Within DFT-r2SCAN, the (100) surface of NbAl3 (I4/mmm) (D022 structure, 15.3 Å slab, relaxed in the 1×1 cell, cut between atomic planes 1.92 Å apart, with Nb and Al outermost on both sides) is found to have a work function of 4.36 eV.

The (110) surface of CuAl2 (I4/mcm) (outer planes as cut: Al/Al2/Al/Cu2 at depths of 0.0/1.4/2.7/3.5 Å, axes: 6.0 × 6.0 × 4.9 Å) was studied in RPBE//rev-vdW-DF2 (remark: not checked against measurements), where its work function equals 4.15 eV.

The (10-12) surface of WAl5 (P6322) (outer planes as cut: AlW/Al2/AlW/Al2 at depths of 0.0/0.5/1.0/1.5 Å) was studied in optB88-vdW//rev-vdW-DF2 (remark: not checked against measurements), where its work function equals 4.44 eV.

Cu(100) with Si on 1/4 of the lattice sites of the first layer was studied in r²SCAN+rVV10 (remark: the added element's arrangement is assumed), where its work function equals 4.64 eV.

the Al3Ti (103) surface (I4/mmm) (outer planes as cut: Al/Al/Al/Ti at depths of 0.0/0.6/1.1/1.7 Å, axes: 3.8 × 3.8 × 8.6 Å) was studied in RPBE//rev-vdW-DF2 (remark: not checked against measurements), where its work function equals 3.80 eV.

Within r²SCAN+rVV10, Rh(111) with Cu on 1/4 of the lattice sites of the first layer (remark: the program warned about an electronic state; the slab's magnetism may be an artefact; the added element's arrangement is assumed) is found to have a work function of 5.08 eV.

Within optB88-vdW//rev-vdW-DF2, the HfSi (101) surface (Pnma) (outer planes as cut: Si/Si/HfSi/Hf at depths of 0.0/0.8/1.2/2.3 Å, axes: 6.9 × 3.8 × 5.2 Å) (remark: not checked against measurements) is found to have a work function of 5.12 eV.

Within optB88-vdW//rev-vdW-DF2, the ZrSi2 (110) surface (Cmcm) (outer planes as cut: Si/Si/Si/Si at depths of 0.0/0.7/1.1/1.8 Å, axes: 3.7 × 14.8 × 3.7 Å) (remark: not checked against measurements) is found to have a work function of 5.02 eV. As measured, ZrSi2 (Cmcm) has a work function of 3.8 eV (298 K).

Within r²SCAN+rVV10//rev-vdW-DF2, the (100) surface of NiSi2 (Fm-3m) (outer planes as cut: Si2/Ni/Si2/Ni at depths of 0.0/1.4/2.7/4.1 Å) (remark: not checked against measurements) is found to have a work function of 4.93 eV. In experiments on NiSi2 (Fm-3m), the work function is 5.03 eV.

the Ni2Al3 (01-11) surface (P-3m1) (outer planes as cut: Ni/Al/Ni/Al at depths of 0.0/0.5/1.1/1.4 Å, axes: 4.0 × 4.0 × 4.9 Å) was studied in r²SCAN+rVV10//rev-vdW-DF2 (remark: not checked against measurements), where its work function equals 4.57 eV.

Within RPBE//rev-vdW-DF2, the Ni2Si (110) surface (Pnma) (outer planes as cut: Ni/Ni/Si/Si at depths of 0.0/0.4/0.5/0.7 Å, axes: 5.0 × 3.7 × 7.0 Å) (remark: not checked against measurements) is found to have a work function of 4.64 eV. When Ni2Si (Pnma) is measured, the work function is 4.94 eV.

The (211) surface of Mo3Al (Pm-3n) (outer planes as cut: Mo2/Al2Mo2/Mo2/Mo2 at depths of 0.0/0.5/1.0/2.0 Å) was studied in optB88-vdW//rev-vdW-DF2 (remark: not checked against measurements), where its work function equals 4.50 eV.

the TaSi2 (10-12) surface (P6422) (outer planes as cut: Si2/Si/TaSi/Ta at depths of 0.0/0.5/0.9/1.3 Å) was studied in RPBE//rev-vdW-DF2 (remark: not checked against measurements), where its work function equals 4.67 eV. Experimentally, TaSi2 (P6422) has a work function of 4.75 eV.

Within rev-vdW-DF2, the CuAl (100) surface (C2/m) (outer planes as cut: Cu/Al/Al/Cu at depths of 0.0/0.1/0.5/1.3 Å, axes: 12.1 × 4.1 × 6.9 Å) (remark: not checked against measurements) is found to have a work function of 4.20 eV.

Within RPBE, a coherently strained 2 ML Ru overlayer on Pt(111) (remark: the added element's arrangement is assumed) is found to have a work function of 4.46 eV.

Within RPBE on rescaled PBEsol geometries, the (701) surface of Ir (Fm-3m) (unreconstructed, vicinal to (100)) (remark: not checked against measurements) is found to have a work function of 5.22 eV. Experiment gives Ir (fcc, Fm-3m) a work function of 5.27 eV (298 K).

Ta(110) with Zr on 1/4 of the lattice sites of the first layer was studied in RPBE (remark: the added element's arrangement is assumed), where its work function equals 4.34 eV.

TiN(111), with a full layer of O in the places of the next N, and H on one O in three was studied in RPBE (remark: an idealized termination), where its work function equals 3.57 eV.

Within rev-vdW-DF2, the (101) surface of Mo5Si3 (I4/mcm) (outer planes as cut: Mo/MoSi/Mo/Si at depths of 0.0/0.1/0.2/0.5 Å, axes: 9.7 × 9.7 × 4.9 Å) (remark: not checked against measurements) is found to have a work function of 4.37 eV.

a coherently strained 2 ML Nb overlayer on Mo(110) was studied in DFT-PBEsol (remark: the added element's arrangement is assumed), where its work function equals 4.76 eV.

the Ru (20-23) surface (P63/mmc) (non-reconstructed, misoriented from (10-11), terraces capped by a narrowly spaced plane pair, second most energetically favorable edge termination at the PBEsol level, its lowest-coordination site being Ru with 7 nearest neighbors) was studied in RPBE on rescaled PBEsol geometries (remark: not checked against measurements), where its work function equals 4.52 eV. Experimentally, Ru (hcp, P63/mmc) has a work function of 4.71 eV (298 K).

The (102) surface of Rh2Si (Pnma) (outer planes as cut: Si/Si2/Si/Rh at depths of 0.0/0.2/0.4/0.6 Å, axes: 5.5 × 3.9 × 7.4 Å) was studied in r²SCAN+rVV10//rev-vdW-DF2 (remark: not checked against measurements), where its work function equals 4.68 eV.

Within DFT-r2SCAN, the ZrC (111) surface (Fm-3m) (stepped cleavage, slab 16.3 Å thick, in-plane lattice vectors of 6.66 and 6.66 Å at 60° to each other) (remark: may depend on the slab's thickness; r2SCAN probably overstates the clean faces' magnetism) is found to have a work function of 4.53 eV. Experiment gives ZrC (Fm-3m) a work function of 3.9 eV.

the TiSi2 (113) surface (Fddd) (outer planes as cut: Si/Si/Si/Ti at depths of 0.0/0.2/0.8/1.0 Å, axes: 4.8 × 8.3 × 8.5 Å) was studied in RPBE//rev-vdW-DF2 (remark: not checked against measurements), where its work function equals 4.59 eV. Experiment gives TiSi2 (Fddd) a work function of 3.95 eV.

Within RPBE, W(110) with Ta in a quarter of its top layer (remark: the added element's arrangement is assumed) is found to have a work function of 4.62 eV.

Within DFT-PBEsol, the CoSi2 (132) surface (structure: fluorite (C1), reconstruction: none, vicinal to: (111), terrace termination: full Si-Co-Si layer, edge termination: third lowest in PBEsol energy at mid-range μ, least coordinated atom: Co (CN 4), Si deficiency relative to bulk and terraces: 1 per period) (remark: not checked against measurements) is found to have a work function of 4.61 eV.

clean ZrN(100) was studied in PBEsol on r²SCAN+rVV10 geometries, where its work function equals 2.43 eV.

Within RPBE//rev-vdW-DF2, the VSi2 (11-20) surface (P6222) (outer planes as cut: V2Si2/Si2/VSi2/V2Si4 at depths of 0.0/0.1/1.2/2.3 Å) (remark: not checked against measurements) is found to have a work function of 4.14 eV. As measured, VSi2 (P6222) has a work function of 3.2 eV (298 K).

the Al3Sc (243) surface (L12 structure, unreconstructed, vicinal to (111), second lowest-energy edge termination in PBEsol at midway chemical potentials, whose least coordinated atom is Al with 6 neighbours, with 0.33 fewer Sc atoms per period than the crystal and its terraces would have) was studied in r²SCAN+rVV10 on rescaled PBEsol geometries (remark: not checked against measurements), where its work function equals 4.45 eV.

the TaC (110) surface (Fm-3m) (stepped cleavage, 15.8 Å slab model with lateral cell dimensions of 4.46 × 6.31 Å) was studied in DFT-r2SCAN (remark: may depend on the slab's thickness; r2SCAN probably overstates the clean faces' magnetism), where its work function equals 3.74 eV. Experiment gives TaC (Fm-3m) a work function of 3.7 eV (vacuum work function).

Within optB88-vdW//rev-vdW-DF2, the (110) surface of ScSi (Cmcm) (outer planes as cut: Si/Si/Sc/Sc at depths of 0.0/0.6/1.6/2.7 Å, axes: 4.0 × 9.9 × 3.7 Å) (remark: not checked against measurements) is found to have a work function of 5.08 eV.

Within r²SCAN+rVV10//rev-vdW-DF2, the PtAl2 (100) surface (Fm-3m) (outer planes as cut: Pt/Al2/Pt/Al2 at depths of 0.0/1.5/3.0/4.4 Å) (remark: not checked against measurements) is found to have a work function of 4.43 eV.